First-principles data

Ag5FCl4 in I4/mmm, +1% biaxial strain in the (100) plane; PBEsol; ΔE vs. the undeformed cell 0.575 meV per atom; average in-plane normal stress (+ tensile, − compressive) 0.489 GPa
K2TaNbO6 in R3m, -3% biaxial strain in the (11-20) plane; PBE0@PBE; theoretical bandgap energy 4.60 eV [observed: unstrained KTa0.5Nb0.5O3 (alloy): band gap 3.6 eV]
cubic gallium nitride, +1% uniaxial strain along [111]; revPBE; ΔE vs. the undeformed cell 1.176 meV per atom; uniaxial normal stress (compression negative) 3.212 GPa
GaAl3O6 in R-3, R-3 order with 50% unlike pairs; PBEsol; ΔE relative to the R3 configuration 3.244 meV per atom
TiWO5 in Pmn21, +1% biaxial strain in the (001) plane, other dimensions held; PBE; ΔE vs. the undeformed cell 2.349 meV per atom; average in-plane normal stress (+ tensile, − compressive) 2.694 GPa
Si2GeN4 in P21/m; LDA; theoretical Eg (direct) 3.937 eV
SmFe2Zn in Pnma; PBE; unit-cell edge length a 7.517 Å; unit-cell parameter b 6.587 Å; lattice constant c 5.718 Å
YScAlN3 in P3m1; PET-MAD-S 1.6 (machine-learned potential); Hill shear modulus 121.4 GPa; E_Hill 299.9 GPa; elastic constant C11 356.4 GPa; elastic constant C12 124.8 GPa; elastic constant C13 78.78 GPa; elastic constant C33 422.7 GPa
VTaC2 in P4/mmm; PBE; formation enthalpy -0.53 eV/atom
calcite-type FeBO3 in R-3c, no spin; r2SCAN; volume per atom 7.9 A^3/atom [observed: FeBO3 (R-3c): volume 8.95 Å³/atom (diffraction)]
InCu7O4 in R-3m, at 8 GPa; MACE-MPA-0 (machine-learned potential); volume per atom 12.7 A^3/atom
NbSSe in R3m, -0.8% biaxial strain in the (0001) plane; PBE+D3(BJ); volume per atom 19.4 A^3/atom
InAl2P2As in Imm2; GFN1-xTB (tight binding); volume per atom 22.9 A^3/atom
W2MoO9 in P4/mmm, at 5 GPa; PBE; unit-cell edge length a 3.803 Å; lattice constant c 11.41 Å; mass density 6.117 g/cm3; ⟨dNN⟩ 1.900 Å; min. O–1NN distance 1.894 Å; longest O–X distance (X = first-shell neighbor) 1.906 Å
Pb2AsVO6 in P4/mmm; r2SCAN; DOS at EF 0.191 states/eV per atom; spin polarization near the Fermi level 73.15 %; maximum atom-resolved spin moment 1.014 μ_B
HfZr3O8 in Amm2, -3% biaxial strain in the (001) plane, other dimensions held; PBEsol; electron effective mass m* 0.84 m_e